Computed values

Q: What does r²SCAN+D3(BJ) give for monoclinic Al2GaAs3 (Cm, #8) (39% unlike-species pairs, Cm ordering)?
A: The computed band gap is 1.80 eV.

Measurements on GeS0.25Se0.75 (alloy, Pnma) find a band gap of 1.27 eV (nanostructure, diffuse reflectance).
Task: estimate the GW (G₀W₀@PBE) result for orthorhombic Ge4SSe3 (Pmm2, #25).
Answer: computed band gap 0.68 eV

Q: What does AM05 give for trigonal Al6P5As (P3m1, #156) (+1% (0001) biaxial strain)?
A: The computed band gap is 1.31 eV.

Q: What does GGA-PBEsol give for hexagonal Fe3LaSi2 (P6/mmm, #191)?
A: The computed band gap is 0.00 eV.

Q: What does HSE06@PBE give for monoclinic LuLaF6 (P2/m, #10) (remark: doubtful: the result may have an error that comes from the set-up or the analysis)?
A: The computed band gap is 11.09 eV.

Q: What does GGA-PBE give for tetragonal MgBe3O4 (I-42m, #121)?
A: The computed band gap is 5.68 eV.

Task: estimate the HSE06@PBE result for orthorhombic InCsOS (Pmm2, #25) (at a pressure of 3 GPa).
Answer: computed band gap 1.36 eV

Task: estimate the HSE06@PBE result for monoclinic TaSbO5 (Pm, #6) (at a pressure of 6 GPa).
Answer: computed band gap 3.77 eV

Q: What does r²SCAN give for collinsite (MgCa2H4P2O10)?
A: The computed band gap is 6.33 eV.

Task: estimate the r²SCAN result for Sc2Mg (P63/mmc) (on the lattice of Sc2Al).
Answer: computed band gap 0.00 eV

Q: What does GGA-PBEsol give for Heusler Pd2MnSb (Fm-3m, #225)?
A: The computed band gap is 0.00 eV.

When unstrained C (graphite, P63/mmc) is measured, the band gap is 0.0 eV (0 K).
Q: What does r²SCAN give for hexagonal graphite (C) (-0.5% (0001) biaxial strain)?
A: The computed band gap is 0.00 eV.

When unstrained Zn3Au (primitive cubic, Pm-3n) is measured, the band gap is 0 eV (a metal, no gap).
Task: estimate the GGA-PBE result for rhombohedral Zn3Au (R-3m, #166) (constrained to the AuAg3 lattice).
Answer: computed band gap 0.00 eV

Task: estimate the GGA-PBEsol result for cubic ZnMgTl2H6 (Fm-3m, #225) (+2.4% (110) biaxial strain, out-of-plane dimension fixed).
Answer: computed band gap 0.68 eV

Task: estimate the PBE0@PBE result for orthorhombic Pb2SbNbO6 (Amm2, #38) (+2% (010) biaxial strain).
Answer: computed band gap 3.56 eV

Task: estimate the GGA-PBEsol result for trigonal AlLiS2 (P3m1, #156) (-3% (0001) biaxial strain).
Answer: computed band gap 1.69 eV

Q: What does r²SCAN give for a 2D slab of YLaGeI2 (+0.75% in-plane biaxial strain)?
A: The computed band gap is 0.65 eV.

Task: estimate the GGA-PBEsol result for monoclinic VTa3N4O4 (Cm, #8) (+1.5% uniaxial strain parallel to [010]).
Answer: computed band gap 1.24 eV

Experimentally, Al0.75Ga0.25N (alloy, wurtzite, P63mc) has a band gap of 5.25 eV (film, 300 K, deep-UV photoluminescence).
Task: estimate the PBE0@PBE result for GaAl3N4 (Cc).
Answer: computed band gap 5.18 eV

Q: What does GGA-PBEsol give for rhombohedral Zn4MgSe5 (R3m, #160)?
A: The computed band gap is 1.34 eV.

Q: What does GGA-PBE give for hexagonal Na2S (P6_3/mmc, #194) (at a pressure of 8 GPa)?
A: The computed band gap is 2.30 eV.

Q: What does MS2 give for orthorhombic SnZn2Li6Pt6Ge (Fmm2, #42)?
A: The computed band gap is 0.00 eV.

Q: What does vdW-DF give for tetragonal Ti2ZrHf2N5 (I4/mmm, #139)?
A: The computed band gap is 0.00 eV.

Q: What does GGA-PBE give for trigonal NbTiC (P3m1, #156) (-1.5% (0001) biaxial strain)?
A: The computed band gap is 0.00 eV.